r²SCAN+rVV10 gives CrBr3 in C2/m (remark: the magnetic order is undecided) a largest atomic moment of 2.84 μB, a magnetisation of 0.33 T and a lead of parallel spins over the best other order of 0.0 meV per magnetic atom. In the lab, CrBr3 (R-3) shows a saturation magnetisation of 0.339 T (0 K). In the lab, CrBr3 (rhombohedral BiI3 type, R-3) shows an ordered moment of 2.83 μB (for Cr, polarized neutron diffraction).
DFT-r2SCAN predicts that trigonal In2NbTi3N2 in P3m1 has a computed band gap of 0.00 eV.
DFT-r2SCAN predicts that a neutral missing Si atom (VSi) in monoclinic ZrCa2Si4O12 in P2_1/m has a change of the net moment by a vacancy of 0.00 μB.
DFT-r2SCAN gives Ta4NbSi3 in I4/mcm a volume of 15.8 Å³/atom.
DFT-r2SCAN predicts that monoclinic FeHf2Si2 in C2/m has a formation energy of -0.75 eV/atom.
r²SCAN+rVV10, averaged at 300 K gives melilite-type ZnCa2Si2O7 a mean hole mass of 3.92 mₑ.
DFT-r2SCAN gives monoclinic Pt12Pd8La4Si12H in Pm (spin-restricted) a density of 10.88 g/cm³, a cohesive energy of 5.62 eV/atom and a states at Fermi level of 0.278 per eV per atom.
r²SCAN+rVV10 gives orthorhombic AlCsBr4 in Pnma a volume of 36.5 Å³/atom. As measured, it has a volume of 38.05 Å³/atom (293 K, diffraction).
DFT-HSE06 predicts that tetragonal MgCu2SiTe4 in I-42m has a magnetic moment of 0.00 μB/atom.
HSE06+D3 gives HgCd4Se5 in R3m a computed band gap of 1.02 eV.
DFT-PBEsol gives hexagonal VLaGe3 in P6_3/mmc a magnetic moment of 0.00 μB/atom.
DFT-r2SCAN predicts that orthorhombic AgY2Te in Cmcm has a magnetic moment of 0.00 μB/atom.
DFT-r2SCAN gives monoclinic CuPd2Th3 in P2_1/m a magnetic moment of 0.00 μB/atom.
DFT-r2SCAN gives the (221) tetragonal SnAl2La2 surface in P4/mbm a surface energy of 0.92 J/m2.
DFT-r2SCAN predicts that interstitial Al in CoNi7Si8 in P-1 (remark: with one Ni atom pushed out of its site, sensitive to the k-mesh) has a voltage for one added Al atom of -0.67 V.
DFT-r2SCAN gives the (211) surface of Ni2B in I4/mcm (no spin) a surface energy of 2.41 J/m2.
the study of a defect in HSE06 (with r²SCAN+rVV10's lattice and size correction) predicts that Li in an interstitial position (Li_{i}) in monoclinic WSn2O5 in P2_1/c has a defect's donor level by HSE06, below the conduction-band bottom of 0.46 eV and a defect's deepest level by HSE06, from the nearer band edge of 0.46 eV.
DFT-r2SCAN gives monoclinic Zn2Ge2AsP3 in C2 a bulk modulus of 81 GPa.
DFT-r2SCAN gives cubic Zr63Ba in Im-3m (spin-restricted) a density of 6.52 g/cm³, a cohesive energy of 5.48 eV/atom and a states at Fermi level of 1.72 per eV per atom.
DFT-r2SCAN predicts that orthorhombic MoTaB in Cmcm has a bulk modulus of 287 GPa.
r²SCAN+rVV10 gives tetragonal ZrBa2Se2S2 in I4/mmm a density of 4.82 g/cm³, an energy above competing phases of -25 meV/atom and a cohesive energy of 5.36 eV/atom.
DFT-r2SCAN predicts that triclinic V3RhIn12O28 in P1 has a magnetic moment of 0.00 μB/atom.
r²SCAN+rVV10 gives orthorhombic CdPtCa in Pnma a shear modulus of 28 GPa and a Young's modulus of 74 GPa.
DFT-r2SCAN gives orthorhombic Sc5AsS4 in Immm an elongation of the equilibrium shape of 1.02, a flatness of the equilibrium shape of 1, a mean surface energy of the equilibrium shape of 0.647 J/m², a formation energy of a 5 nm particle of -1.903 eV per atom and a sphericity of the equilibrium shape of 0.81.
DFT-r2SCAN predicts that Al7ZrTa16O48 in Fmmm has a bulk modulus of 254 GPa.
DFT-HSE06 gives rhombohedral PtMgO3 in R-3 a computed band gap of 3.84 eV.
r²SCAN+rVV10 predicts that the (20-1) surface of La3Pt4Ga7 in C2/m has a surface energy of 1.32 J/m2.
DFT-r2SCAN predicts that the (131) orthorhombic Au4YSi2 surface in Cmmm has a surface energy of 0.99 J/m2.
r²SCAN+U predicts that a neutral missing O atom (Va_{O}) in trigonal VSr2O3 in P-3m1 (oxygen chemical potential at its upper limit) has a formation energy of 6.56 eV.
DFT-r2SCAN predicts that the (10-12) trigonal Zr2ScN3 surface in P-3m1 has a surface energy of 1.55 J/m2.
DFT-r2SCAN predicts that cubic Zr3HfBN3 in Pm-3m has a shear modulus of 163 GPa and a Young's modulus of 398 GPa.
DFT-PBEsol predicts that monoclinic NbCrCaSrO6 in Pc has a computed band gap of 1.27 eV.